r2SCAN+SOC run on Sn3Si2C3 (Fmm2, no. 42) finished: volume = 17.6 Å³ per atom
DFT-PBEsol run on Cd3SnS2Se2 (Cmmm, no. 65) finished: volume = 21.9 Å³ per atom
MACE-MPA-0 (machine-learned potential) run on lonsdaleite Ge, uniaxial strain ∥ [1-100]: +1% finished: volume = 23.7 Å³ per atom; vs experiment: unstrained Ge (Fd-3m): volume = 22.63 Å³/atom (298 K, diffraction)
DFT-PBEsol run on Li2Ag2TiS4 (I-42m, no. 121) finished: volume = 20.2 Å³ per atom
DFT-HSE06 run on eta-AuSn4 (Ccce, no. 68), uniaxial strain ∥ [100]: +3% finished: volume = 25.7 Å³ per atom; vs experiment: unstrained AuSn4 (Aea2): volume = 24.84 Å³/atom (diffraction)
DFT (LDA) run on Ga2O3 (R-3, no. 148) finished: volume = 10.2 Å³ per atom; vs experiment: Ga2O3 (C2/m): volume = 10.44 Å³/atom (273 K, diffraction)
DFT-r2SCAN run on ordered AgIn0.5Ga0.5O2 (P-3m1, no. 164) finished: volume = 13.4 Å³ per atom
DFT-PBEsol run on YAgSe2 (P2/m) finished: volume = 25.1 Å³ per atom
DFT-r2SCAN run on MnIr2 (Cmmm), +2.4% uniaxial strain along [010] finished: volume = 14.0 Å³ per atom
SevenNet-l3i5+D3(BJ) (machine-learned potential) run on SeO2 (P41212, no. 92) finished: volume = 15.0 Å³ per atom; vs experiment: SeO2 (P42/mbc): volume = 14.58 Å³/atom (139 K, diffraction)
DFT-PBEsol run on Al2Se3 (Imm2, no. 44) finished: volume = 24.6 Å³ per atom; vs experiment: Al2Se3 (Cc): volume = 24.63 Å³/atom (diffraction)
TM run on HfAuZn2 (F-43m) finished: volume = 16.3 Å³ per atom
PET-OMat-S (machine-learned potential) run on chalcopyrite CuInS2 (I-42d, no. 122) finished: volume = 21.7 Å³ per atom; vs experiment: volume = 21.22 Å³/atom (diffraction)
rMS-RPBEl run on Li3Cu (Fm-3m) finished: volume = 15.7 Å³ per atom
DFT (LDA) run on BaCu (Cmcm, no. 63) finished: volume = 28.9 Å³ per atom
DFT-PBEsol run on MgZnTe2 (P-4m2) finished: volume = 30.6 Å³ per atom